Calculated properties

| Formula | Space group | Theory | Shear modulus [GPa] | Young's modulus [GPa] | Poisson ratio | Density [g/cm³] | Hydrostatic bulk modulus [GPa] | Universal anisotropy index | measured |
|---|---|---|---|---|---|---|---|---|---|
| monoclinic Ag$_4$Rb$_2$S$_3$ | C2/m | DFT-r2SCAN | 13.6 | 36.3 | 0.33 | 5.30 | 36.1 | 0.44 | - |
| triclinic Nd$_2$CuS$_2$O$_{14}$Te$_2$ | P$\bar{1}$ | DFT-r2SCAN | 30.1 | 75.8 | 0.26 | 5.01 | 49.6 | 1.1 | - |
| rhombohedral Ti$_3$PtTe$_6$ | R$\bar{3}$ | DFT-r2SCAN | 28.5 | 72.8 | 0.28 | 7.31 | 54.6 | 0.34 | - |
| monoclinic TiZr$_2$Te$_4$ | C2/m | r2SCAN+rVV10 | 35.9 | 89.6 | 0.25 | 6.66 | 58.7 | 1.2 | - |
| monoclinic C$_{10}$H$_{12}$Br$_4$N$_2$Pb | C2/m | r2SCAN+rVV10 | 5.5 | 15.0 | 0.37 | 3.00 | 17.4 | 8.9 | - |
| orthorhombic AgCuLa$_2$ | Pmc2$_1$ | DFT-r2SCAN | 15.3 | 41.7 | 0.37 | 6.97 | 51.7 | 0.57 | - |
| SrC8 | P6/mmm | DFT-r2SCAN | 94.0 | 232 | 0.24 | 2.93 | 94.0 | 23 | - |
| monoclinic Sr$_2$GeS$_4$ | P2$_1$/m | r2SCAN+rVV10 | 18.9 | 49.0 | 0.30 | 3.59 | 39.6 | 1.8 | density = 3.56 g/cm³ (monoclinic, calculated from X-ray cell) |
| orthorhombic AuPdYLa | Amm2 | DFT-r2SCAN | 23.9 | 65.0 | 0.36 | 8.84 | 78.1 | 0.26 | - |
| Ba2Mg2B2TeO10 | Cmce | DFT-r2SCAN | 45.4 | 120 | 0.32 | 5.04 | 108 | 2.6 | - |
| Li8La7Ge10 | Cmmm | DFT-r2SCAN | 44.4 | 107 | 0.20 | 5.38 | 59.4 | 0.33 | - |
| monoclinic CuLa$_8$Si$_2$ | C2/m | DFT-r2SCAN | 17.1 | 44.4 | 0.30 | 6.20 | 34.7 | 1.1 | - |
| monoclinic Ca$_3$P$_3$N$_7$ | P2/c | DFT-r2SCAN | 50.6 | 131 | 0.29 | 3.22 | 96.9 | 3.0 | - |
| SrLaZnGa | F-43m | DFT-r2SCAN | 26.4 | 65.7 | 0.24 | 5.40 | 42.6 | 0.17 | - |
| orthorhombic PtLa | Pnma | DFT-r2SCAN | 23.5 | 64.8 | 0.38 | 11 | 89.6 | 0.42 | - |
| CdSe | R3m | r2SCAN+rVV10 | 14.2 | 39.1 | 0.38 | 5.60 | 54.0 | 0.35 | CdSe (P63mc): shear modulus = 15.3 GPa, Young's modulus = 42 GPa, Poisson's ratio = 0.37, density = 5.66 g/cm³, bulk modulus = 53.2 GPa (ultrasonics) |
| hexagonal Bi$_2$Ge$_3$O$_9$ | P6$_3$/m | DFT-r2SCAN | 35.0 | 85.0 | 0.22 | 6.16 | 49.7 | 0.32 | - |
| monoclinic UCs$_3$Cl$_6$ | P2$_1$/c | r2SCAN+U | 4.1 | 11.3 | 0.36 | 3.49 | 13.0 | 1.6 | - |
| TeSe5 | C2 | r2SCAN+rVV10 | 12.2 | 30.8 | 0.26 | 5.18 | 16.2 | 6.7 | - |
| orthorhombic CuKS | Pnma | r2SCAN+rVV10 | 4.5 | 12.6 | 0.40 | 2.61 | 19.7 | 5.4 | - |
| tetragonal TaInO$_4$ | I4$_1$md | DFT-r2SCAN | 82.6 | 219 | 0.33 | 8.09 | 210 | 2.7 | TaInO4 (P2/c): bulk modulus = 179 GPa (powder, X-ray diffraction under pressure) |
| orthorhombic Cr$_2$W$_3$VB$_4$ | Amm2 | DFT-r2SCAN | 230 | 560 | 0.22 | 12.1 | 333 | 0.07 | - |
| orthorhombic Ir$_3$La$_2$Ge$_5$ | Ibam | DFT-r2SCAN | 65.1 | 169 | 0.30 | 10.7 | 140 | 0.16 | - |
| monoclinic SrBa$_5$Te$_6$ | C2/m | r2SCAN+rVV10 | 19.2 | 48.2 | 0.26 | 5.06 | 33.0 | 1.5 | - |
| monoclinic MoMgCa$_2$O$_6$ | P2$_1$/c | DFT-r2SCAN | 85.5 | 215 | 0.26 | 4.28 | 149 | 0.07 | - |
| Cs2Cu2TiSe4 | P42/mcm | r2SCAN+rVV10 | 21.3 | 53.0 | 0.24 | 5.20 | 34.4 | 0.18 | - |
| tetragonal Al$_2$AgPtLa | P4/nmm | DFT-r2SCAN | 30.5 | 83.2 | 0.36 | 8.06 | 101 | 0.90 | - |
| CaNi2O3(O2) | Pmmn | r2SCAN+U | 39.0 | 104 | 0.33 | 3.84 | 94.4 | 2.2 | - |
| Y2Rh2CuSi3 | Amm2 | DFT-r2SCAN | 86.9 | 216 | 0.24 | 6.44 | 140 | 0.11 | - |
| monoclinic C$_{14}$H$_{12}$ClNO | Pc | r2SCAN+rVV10 | 6.8 | 17.4 | 0.27 | 1.47 | 12.0 | 2.0 | - |
| cubic AuCu$_4$Zr | F$\bar{4}$3m | DFT-r2SCAN | 74.3 | 194 | 0.31 | 10.9 | 167 | 0.04 | - |
| tetragonal In$_3$RuSc$_4$ | P4/mmm | DFT-r2SCAN | 38.9 | 101 | 0.30 | 6.23 | 81.7 | 3.7 | - |